Compound	Symmetry	Theory	Result	experimental value
In5La3	Cmcm	DFT (r2SCAN)	ρλ product along the least favorable axis 43.7 ×10⁻¹⁶ Ω m²	-
Al2PdSc	Cmcm	DFT (r2SCAN)	Re(ε) at 633 nm -3.0; imaginary permittivity ε″ at 633 nm 18	-
LaO4V	I41/a	DFT (r2SCAN)	pressure coefficient of the band gap dE_g/dP 4.9 meV/GPa; computed ∂Eg/∂(ln V) -0.66 eV; computed V(∂Eg^dir/∂V) -1.13 eV; B 135 GPa	LaO4V (P21/c): bulk modulus 106 GPa (equation of state)
Au4Cu2La	I4/mmm	DFT (r2SCAN)	density of states at the Fermi level with spin-orbit coupling 0.58 per eV per atom	-